Computed values

With GGA-PBEsol, we obtain for the (001) surface of rock-salt ScN (Fm-3m) (11.2 Å film) a surface energy σ of 1.35 J/m2.
Calculations on a 2D form of Se$_4$SnV (P2/m) (2 layers thick) with PBE+D3(BJ) yield an average distance from each atom to its closest neighbor of 2.531 Å, a separation of the outermost nuclei along the surface normal of 8.994 Å and an avg. interlayer spacing of 5.835 Å.
With GGA-PBEsol, we obtain for GaN$_2$Sc (11-20) (P3m1) (t$_{film}$ = 10.1 Å) a surface energy σ of 1.41 J/m2.
With r²SCAN, we obtain for the P$_{S}$ defect in Pb$_2$SSe (P4/nmm) (12.5% P-doped) a lattice parameter a of 4.280 Å, a cell length c of 12.17 Å, an avg. dopant–NN distance (6 neighbors) of 2.934 Å and an atomic volume change ΔΩ/Ω$_0$ of -0.880 %.
Calculations on a 2D form of GeSb$_4$Se$_4$SnTe$_4$ with GGA-PBE yield an IP of 4.82 eV.
With r²SCAN, we obtain for In3Sn (Cmmm) an atomic volume of 26.6 A^3/atom.
With PW91, we obtain for the V$_{Ga}^{×}$ defect in Al$_2$GaInO$_6$ (R3) (supercell of 40 atoms) a net spin magnetisation per cell of 3 μ_B and a largest atomic spin magnetic moment of 0.267 μ_B.
Calculations on the (100) surface of Ni2GeSi (Pmn21) (10.2 Å film) with revPBE (remark: doubtful: it includes the strain energy of another functional's geometry) yield a surface energy σ of 1.45 J/m2.
With vdW-DF-cx, we obtain for CoFe$_3$Ni$_3$Pt$_5$ (P2/m) (remark: doubtful: it includes the strain energy of another functional's geometry) an E$_{form}$ of -0.15 eV atom⁻¹.
Calculations on AlAs$_6$Ga$_4$In (C222) with rSCAN (remark: doubtful: it includes the strain energy of another functional's geometry) yield a mixing enthalpy with respect to I-4m2 InGa$_2$As$_3$ and I-4m2 AlGa$_2$As$_3$ of -0.263 meV per atom.
Calculations on the C$_{N}$ defect (site 2 of 6) in N$_2$TaV (Cm) (16.7% C-doped) with revPBE yield a density of states N(E) averaged over approximately E$_F$ ± 0.4 eV of 0.183 states/eV per atom.
Calculations on 1T-S$_2$Ta (P-3m1) with PBE+D3(BJ) yield a density of states N(E) averaged over approximately E$_F$ ± 0.2 eV of 0.462 states/eV per atom and a mean magnitude of the group velocity on the Fermi surface of 5.633 10⁵ m/s.
With GGA-PBE, we obtain for a 2D form of 1T-S$_2$Sn (3 layers thick) an IP of 6.67 eV. Experimentally, S2Sn (P-3m1) has an ionisation energy of 6.44 eV (single crystal, 300 K, slight surface contamination, possible band bending, XPS).
With GGA-PBE, we obtain for a neutral Bi vacancy in In2SbBi (R3m) (under +0.8% of biaxial strain in the (0001) plane ({111} on the underlying cubic axes), 28-atom cell, from the pure elements) (remark: doubtful: it includes the strain energy of another functional's geometry) an energy of formation of 1.19 eV.
Calculations on Al$_5$Co$_2$Cu$_2$Ni (P4mm) with DFT-LDA yield a density of states N(E) averaged over approximately E$_F$ ± 0.4 eV of 0.416 states/eV per atom and a largest atomic spin magnetic moment of 0.001 μ_B.
Calculations on IrPt$_4$ (001) (I4/m) (t$_{film}$ = 3.9 Å) with PW91 yield an E$_{vac}$ − E$_F$ of 5.84 eV.
Calculations on the Si$_{Sb}$ defect (site 2 of 2) in As$_2$Ga$_3$Sb (P3m1) (substitution level 1/6) with PBE+D3 (remark: doubtful: it includes the strain energy of another functional's geometry) yield an energy of substitution of 0.44 eV.
Calculations on a slab model of the (11-20) surface of AgCo (parent-cubic {110} orientation, thickness of about 8 Å, with replacement of the outermost silver by ruthenium) with GGA-PBE yield a net spin moment of 1.28 Bohr magnetons per atom.
Calculations on wolframite InNbO$_4$ with GGA-PBE yield an atomic volume of 12.5 A^3/atom. Experimentally, InNbO4 (P2/c) has a volume of 11.96 Å³/atom (diffraction).
With GGA-PBE, we obtain for the (100) surface of TaMoN (P4/nmm) (6.2 Å film) a surface energy σ of 3.05 J/m2.
With CHGNet 0.3.0 (machine-learned potential), we obtain for the (11-20) surface of Y2Sc2Si3 (P-6m2) (4.7 Å film) a surface energy σ of 0.80 J/m2.
With GGA-PBEsol, we obtain for a neutral La vacancy in LaB6 (Pm-3m) (28-atom cell) (remark: doubtful) a density of states N(E) averaged over approximately E$_F$ ± 0.4 eV of 0.061 states/eV per atom.
Calculations on a 2D form of In$_6$SSe$_2$Te$_3$ (Cm) (2 layers thick) with PBE+D3(BJ) (remark: doubtful) yield an IP of 5.17 eV.
Calculations on Si substituting for P (site 1 of 2) in Pb2Ti2P3F3 (P2/m) (1 in 9) with DFT-LDA yield an energy of substitution of 1.16 eV.
Calculations on PtS$_2$Se$_2$Sn (C2/m) with SevenNet-0+D3(BJ) (machine-learned potential) yield a frequency of the lowest Γ-point optical mode (negative values denote imaginary frequencies) of 53.17 1/cm.
Calculations on the V$_{P}^{×}$ defect (site 1 of 6) in Al$_3$Ga$_2$InP$_6$ (Cm) (supercell of 36 atoms) with GGA-PBEsol yield an average outward relaxation of the first-neighbor shell around the defect of -0.251 Å and a max. displacement of host atoms of 0.445 Å.
With GGA-PBEsol, we obtain for HfSi$_4$Ti (010) (Amm2) (t$_{film}$ = 5.4 Å) a surface energy σ of 2.25 J/m2.
With RPBE, we obtain for Ge$_2$Si$_3$Sn (11-20) (P3m1) (4.1 Å slab, dangling bonds saturated with H) (remark: doubtful: it includes the strain energy of another functional's geometry) a surface formation energy with respect to the bulk and H$_2$ molecules of 0.049 J/m2.
With r²SCAN, we obtain for MgS$_3$SeZn$_3$ (Pm) a crystal density of 3.900 g/cm³, an average distance from each atom to its closest neighbor of 2.366 Å, a lattice parameter a of 5.529 Å, a unit-cell parameter b of 3.903 Å, a cell length c of 7.805 Å and a lattice parameter β (conventional cell) of 90.07 degrees.
Calculations on NbW (010) (Cmmm) (t$_{film}$ = 11.4 Å) with GGA-PBE yield a surface energy σ of 2.67 J/m2.
With GGA-PBEsol, we obtain for a slab model of the (110) surface of ITl (thickness of about 15 Å, with substitution of the outermost Tl by Rb) an electron affinity χ of 2.96 eV.
Calculations on CuAu-type NiPt (110) (t$_{film}$ = 3.8 Å) with GGA-PBE (remark: doubtful: it includes the strain energy of another functional's geometry) yield a surface energy σ of 2.35 J/m2.